PBEsol run on trigonal Al6CuNi2Pt (#156), Cd incorporated on the Al sublattice (next to 6 Ni), site fraction 1/18 (remark: doubtful) finished: substitution energy = 1.4 eV
PBE run on Pt4Ge3Si3 (P-6m2), neutral Pt interstitial, 30-atom cell, from the pure elements finished: formation energy = 1.5 eV
PBE run on zinc-blende cadmium sulfide (110) surface (#216), slab thickness = 6.2 Å finished: ionization potential = 5.9 eV [measured: CdS (phase not stated): ionisation energy = 6.7 eV (single crystal, (110) face, 1x1 surface)]
PBE run on trigonal ordered Mg0.25Cd0.25Zn0.5S (#156), neutral vacant S site (next to 1 Cd and 3 Zn), supercell size: 32 atoms, reference: pure elements finished: formation energy = 3.1 eV
r2SCAN run on orthorhombic NiCoSi2 (010) surface (#31), slab thickness = 10.3 Å finished: surface energy = 2.9 J/m2
PET-MAD-S 1.6 (machine-learned potential) run on β′-AgMg finished: volume = 18 Å³/atom [measured: volume = 18.16 Å³/atom (diffraction)]
optB88-vdW run on tetragonal InRuZrMg (110) surface (#99), slab thickness = 9.3 Å finished: calculated band gap = 0.0 eV
LDA run on phenacite-type germanium nitride (0001) surface, slab thickness = 4.6 Å (remark: doubtful: it includes the strain energy of another functional's geometry) finished: surface energy = 2.5 J/m2
HSE06@PBE run on ilmenite-type lithium niobate (10-11) surface (#148), slab thickness = 4.3 Å finished: ionization potential = 8.3 eV
PBEsol run on arsenic telluride, freestanding sheet (remark: doubtful: it relaxed to a cell whose proportions differ from the given one's by over 8%) finished: electron affinity = 3.7 eV
PBEsol run on InTi2C MAX phase (11-20) surface, slab thickness = 7.8 Å finished: density of states within about 0.2 eV of the Fermi level = 0.858 states/eV per atom
PBE run on Mg2CdZnS4 (P3m1) finished: electron effective mass = 0.20 m_e
PBEsol run on C40 chromium disilicide (0001) surface, slab thickness = 6.4 Å (remark: doubtful: it includes the strain energy of another functional's geometry) finished: surface energy = 2.2 J/m2
PW91 run on trigonal Ag5Li3 (#156), Zn incorporated on the Ag sublattice (site 4 of 5), dopant: Zn, 20% finished: density of states within about 0.4 eV of the Fermi level = 0.322 states/eV per atom
PBEsol run on hexagonal MoZrN2 (11-20) surface (#187), slab thickness = 5.9 Å finished: surface energy = 2.4 J/m2
PBEsol run on RuGe2, (111) surface slab, roughly 14 Å in thickness, outermost Ge sites occupied by Ag finished: density of states within about 0.2 eV of the Fermi level = 0.454 states/eV per atom
revPBE run on Ni2Al5 (C2/m) finished: density of states within about 0.2 eV of the Fermi level = 0.354 states/eV per atom
r2SCAN run on trigonal TiZrHfN3 (#156) finished: density of states within about 0.4 eV of the Fermi level = 0.345 states/eV per atom
PBE run on TaInSe2 (P-6m2), (11-20) surface, 5.1 Å film finished: density of states within about 0.2 eV of the Fermi level = 0.508 states/eV per atom
r2SCAN run on hexagonal MoTaN2 (#194), neutral Ta antisite on the Mo site, 32 atoms/cell finished: density of states within about 0.4 eV of the Fermi level = 0.264 states/eV per atom
PBE run on orthorhombic ordered In0.5Ga0.5P0.5As0.5 (#31) finished: formation energy = -0.3 eV/atom
r2SCAN run on trigonal W3TaTi2 (#156) finished: lattice constant a = 4.509 Å, lattice constant c = 5.588 Å, density = 13.98 g/cm³, mean distance to the nearest neighbour = 2.741 Å, shortest distance between two atoms = 2.726 Å
PBE run on In2AlSe2S, freestanding sheet finished: energy of mixing from In3Se2S and Al3Se2S as such sheets = -1.339 meV/atom
PBEsol run on monoclinic ordered K0.5Li1.5TlI1.5Br1.5 (#8) finished: mean distance from Tl to its 6 nearest neighbours = 3.332 Å, mean distance from K to its 6 nearest neighbours = 3.327 Å
PBE+D3(BJ) run on monoclinic BiSb3Te6 (#6) finished: volume = 32 Å³/atom
PBEsol run on Zr3Ta2C5 (C2/m), W substituting for Zr (site 2 of 2), 1 in 9 (remark: doubtful: it includes the strain energy of another functional's geometry) finished: substitution energy = 2.4 eV
PBE run on cubic aluminum phosphide finished: static dielectric constant = 10 [measured: static permittivity = 9.8 (300 K)]
PBE run on L10 FeNi (101) surface, slab thickness = 8.2 Å finished: mean distance to the nearest neighbour = 2.476 Å, distance between the film's outermost nuclei = 6.143 Å, shortest distance between two atoms = 2.472 Å
PBE run on trigonal ordered Mg0.5Cd0.25Zn0.25O (11-20) surface (#156), slab thickness = 5.0 Å finished: electron affinity = 3.8 eV
PBEsol run on monoclinic Ga2InAs3 (#8), Sn incorporated on the Ga sublattice (site 1 of 2), +0.8% (10-10) biaxial strain ({211} of the parent cubic lattice), 25% Sn-doped finished: lattice constant a = 7.339 Å, lattice constant b = 4.137 Å, lattice constant c = 10.17 Å, mean distance from the doped site to its 4 nearest neighbours = 2.658 Å, change in volume per atom = 3.908 %
r²SCAN+rVV10 run on rhombohedral GaBiO3 (11-20) surface (#161), slab thickness = 11.0 Å finished: electron affinity = 4.0 eV
PBE0@PBE run on monoclinic MoHfN2O2 (#12) finished: calculated smallest direct gap = 3.006 eV